## chalcopyrite CdGeP2 (space group #122), biaxially strained by -2% in the (110) plane
MACE-MPA-0 (machine-learned potential) results
volume: 22.7 Å³ per atom
lab value: unstrained CdGeP2 (I-42d): volume 22.15 Å³/atom (diffraction)

## YGaCO (space group R-3m)
PBEsol results
volume: 13.4 Å³ per atom